crystal, symmetry, case, method, theoretical lowest direct bandgap [eV], lab value
(110)-oriented AlSb surface, -, 4.4 Å film, PBEsol, 1.538, bulk AlSb (F-43m): smallest direct gap = 2.2 eV (Gamma-point gap)
(11-20)-oriented wurtzite ZnTe surface, P63mc, 10.7 Å film, PBEsol, 1.963, "ZnTe (P63mc): optical gap = 3.13 eV (nanostructure, 1.5 nm, (11-20) face, UV-Vis absorption)"